DFT results

Formula, Space group, System, Method, Remark, Result, observed
cubic potassium telluride, #225, -, r²SCAN, -, cell length a 8.187 Å; volumetric mass density 2.491 g/cm^3; mean nearest-neighbour distance 3.545 Å; minimum first-shell coordination distance d_min of K 3.545 Å; distance from potassium to the furthest atom in its first coordination sphere 3.545 Å, "a = 8.15 Å (fluorite, X-ray diffraction), density 2.52 g/cm³ (fluorite, pycnometric)"
AlB2-type YB2, P6/mmm, -0.75% uniaxial strain along [1-100], PBEsol, -, cell length a 3.254 Å; cell length c 3.824 Å; volumetric mass density 5.213 g/cm^3; mean nearest-neighbour distance 2.141 Å; minimum first-shell coordination distance d_min of B 1.871 Å; distance from boron to the furthest atom in its first coordination sphere 1.888 Å, "unstrained YB2 (AlB2 type, P6/mmm): density 5.05 g/cm³ (calculated from lattice parameters); unstrained YB2 (P6/mmm): a = 3.304, c = 3.843 Å (polycrystal, X-ray diffraction)"
GaAlB2N4, Cm, Cm order with 54% unlike pairs, PBEsol, -, cell length a 10.51 Å; unit cell dimension b 2.827 Å; cell length c 5.015 Å; volumetric mass density 4.380 g/cm^3; mean nearest-neighbour distance 1.666 Å, -
trigonal Zn2GeTe3, #156, -, LDA, -, volume 29.4 Å³ per atom, -
cubic NaBi3, #221, -, PBE, -, volume 30.6 Å³ per atom, -
hexagonal tin carbide, #186, -, AM05, -, volume 16.3 Å³ per atom, -
tetragonal HfAu2, #139, external pressure of 8 GPa, r²SCAN, without LO-TO splitting, top zone-centre optical mode 159 cm⁻¹, -
MoS2, -, sheet, PBE, -, conduction band minimum below the vacuum level 4.30 eV, -
beta-silicon nitride, -, uniaxial strain ε = -1.5% along [0001], PBEsol, -, mean lateral strain ε_lat 0.288 %, -
tetragonal TaAl, #123, "uniaxial strain ∥ [001]: +2%, transverse dimensions constant", PBEsol, -, minimum optical phonon frequency ω_min at the Γ point (imaginary modes negative) 204.9 cm⁻¹, -
In3Ga2AlN6, P3m1, -, PBEsol, doubtful: the gap is so narrow that the bands may be inverted, directionally averaged hole effective mass (harmonic mean) 0.195 m_e, -
Cr3Si-type Nb3Si, -, -, rSCAN, -, density of states N(E) averaged over approximately E_F ± 0.2 eV 1.280 states/eV per atom, -
Nb2PtNiSi2, P21/m, -, SevenNet-l3i5 (machine-learned potential), -, volume 14.6 Å³ per atom, -
InGaN2, P3m1, P3m1 order with 38% unlike pairs, PBE, doubtful: it includes the strain energy of another functional's geometry, enthalpy of formation -0.07 eV atom⁻¹, -
orthorhombic Al4N3P, #38, -, vdW-DF2, without LO-TO splitting, top zone-centre optical mode 610 cm⁻¹, -
trigonal InGa3SeS3, #156, +1.6% biaxial strain parallel to (0001), PBE+D3(BJ), -, volume 23.9 Å³ per atom, -